triclinic CdSeSO7 (P-1); r2SCAN; V/N 16.8 Å³/atom
monoclinic VTcO4 (Pc); r2SCAN+U; V/N 10.3 Å³/atom
KFeO2 (P212121); PBE+U; V/N 16.7 Å³/atom [lab value: KFeO2 (Pbca): volume 15.55 Å³/atom (diffraction)]
monoclinic LiGe2VO6 (C2/c); r2SCAN+U+rVV10; V/N 10.6 Å³/atom [lab value: LiGe2VO6 (P21/c): volume 11.04 Å³/atom (diffraction)]
O3-NaVO2; r2SCAN; V/N 10.3 Å³/atom
orthorhombic PbPt2O6 (Pnnm), spin polarisation off; r2SCAN; V/N 12.3 Å³/atom
triclinic Co3CrO4(OH)4 (P-1); r2SCAN+rVV10; V/N 6.8 Å³/atom
cubic RbTlSr2F6 (Fm-3m); r2SCAN0; V/N 20.8 Å³/atom
monoclinic Fe(OH)2F (Cc); r2SCAN+U; V/N 9.0 Å³/atom
orthorhombic Ca6MgNiSn (Immm); r2SCAN; V/N 30.9 Å³/atom
monoclinic BiRuSe (P2_1/c); r2SCAN; V/N 21.2 Å³/atom
hexagonal LaPdIn (P-62m); PBE; V/N 24.6 Å³/atom
rhombohedral KCu2P (R-3m); HSE06; V/N 25.9 Å³/atom
monoclinic Na3PbF6 (P2_1/c); r2SCAN; V/N 14.4 Å³/atom
α-Mg3Bi2; HSEsol; V/N 27.2 Å³/atom
hexagonal Th2OsTe (P6_3/mmc); PBE; V/N 29.4 Å³/atom
rhombohedral CsPF6 (R-3); r2SCAN0; V/N 15.9 Å³/atom
rhombohedral Ni3Ge(BO3)2(CO3)2 (R-3); r2SCAN; V/N 8.7 Å³/atom
monoclinic Mg3MnTe4 (Pm); r2SCAN+rVV10; V/N 33.1 Å³/atom
Pu2RuHg (P4/mmm); PBE; V/N 22.6 Å³/atom
Li2SiN2 (Pna21); r2SCAN; V/N 9.0 Å³/atom
LiMnCrO4 (Imma); r2SCAN+U; V/N 9.8 Å³/atom
Cs2NiI4 (I4/mmm); r2SCAN+rVV10; V/N 41.3 Å³/atom
tetragonal CaF2 (P4_2/mnm); r2SCAN; V/N 15.8 Å³/atom [lab value: CaF2 (Fm-3m): volume 13.59 Å³/atom (298 K, diffraction)]